With r²SCAN, we obtain for NaFeO2 (C2/m) (-1% uniaxial strain along [001]) a net spin moment of 0.00 Bohr magnetons per atom. When unstrained NaFeO2 (R-3m) is measured, the saturation moment per atom is 1.25 μB (in a saturating field, pulsed-field magnetization to 25 T).

With r2SCAN+rVV10, we obtain for Re1 S1 Te1 (P-6m2) a net spin moment of 0.16 Bohr magnetons per atom.